Computed values

Within GGA-PBEsol, MgHg2ZnTe4 (P3m1) (+3.38% shear strain between [11-20] and [0001]) is found to have a lowest zone-center optical phonon frequency (negative if imaginary) of 18.40 cm^-1. MgAl2Se4 (I-42m) was studied in r²SCAN, where its static k value equals 7.4. Within GGA-PBEsol, Lu2Hf2O7 (C2/m) is found to have an electron effective mass m* of 0.46 m₀. Within GGA-PBEsol, cubic TiC is found to have a cell volume per atom of 9.9 Å³/atom. As measured, it has a volume of 10.13 Å³/atom (diffraction). Within GGA-PBEsol, YScCSe (P-6m2) is found to have a single-crystal elastic constant C33 of 230.8 GPa, a single-crystal elastic constant C44 of 82.05 GPa, a Hill-averaged Poisson ratio of 0.227, a polycrystalline longitudinal elastic wave velocity vl of 6.382 km/s, a polycrystalline shear wave velocity of 3.793 km/s and a Debye temperature derived from elastic moduli of 479.4 K. Within HSE, Cs2HfCl4Br2 (C2/m) (biaxial ε∥ = +2%, (100) plane) is found to have a theoretical energy gap of 4.96 eV. Within GGA-PBEsol, TlAsF4 (C2) is found to have an E_form of -2.01 eV per atom. MgSnTeO6 (P312) was studied in SCAN+rVV10 (remark: doubtful), where its directionally averaged hole effective mass (harmonic mean) equals 3.319 m₀. MgCdZn2Se4 (I-42m) was studied in PET-MAD-S 1.6+D3(BJ) (machine-learned potential) (remark: without LO-TO splitting), where its highest-frequency Γ mode without LO–TO splitting equals 316 cm^-1. Sr2NH (P-3m1) was studied in r²SCAN+D3(BJ), where its E_form equals -0.79 eV per atom. Within r²SCAN, BaCaPdGa (R3m) is found to have an E_form of -0.55 eV per atom. Within PET-OMat-S (machine-learned potential), Pt4Al (I4/m) is found to have a cell volume per atom of 15.3 Å³/atom. Sr2IrH5 (I4mm) was studied in SOGGA (remark: doubtful), where its average high-frequency dielectric constant equals 8.259 and its direction-averaged n(0) equals 2.874. Within MS-B86bl, fluorite-type BaBr2 is found to have a theoretical smallest direct gap of 5.407 eV. Sr2SeTe (R3m) was studied in GGA-PBEsol, where its cell volume per atom equals 33.2 Å³/atom. HoCo3B2 (P6/mmm) (+1.5% uniaxial strain along [11-20]) was studied in PBEsol+DMFT (remark: 4f levels left out), where its theoretical energy gap equals 0.00 eV. CdZn4S3Te2 (R3m) (at 4 gigapascals) was studied in Stillinger-Weber (force field), where its lowest zone-center optical phonon frequency (negative if imaginary) equals 43.84 cm^-1. Within HSE, WPt5 (P-62m) is found to have a theoretical energy gap of 0.00 eV. Within r²SCAN+SOC, ScPt2Zn (I4/mmm) is found to have a cell volume per atom of 15.6 Å³/atom. Within GGA-PBEsol, 27R-SiC (biaxial ε∥ = +1.6%, (0001) plane) is found to have a static k value of 10.8. Experiment gives unstrained SiC (6H, P63mc) a static permittivity of 9.7. MgZn2O3 (I-4m2) (biaxial ε∥ = -2%, (001) plane) was studied in PBEsol+U, where its cell volume per atom equals 11.3 Å³/atom. antiperovskite Sc3AlN was studied in LDA, where its near-Fermi-level density of states (DOS, window half-width ≈ 0.2 eV) equals 0.441 states/eV per atom. Within PET-MAD-S 1.6 (machine-learned potential), Ca2PF (Pmmn) is found to have an E_form of -2.40 eV per atom. Within GGA-PBEsol, Ti2AlC (R-3m) is found to have an E_form of -0.72 eV per atom.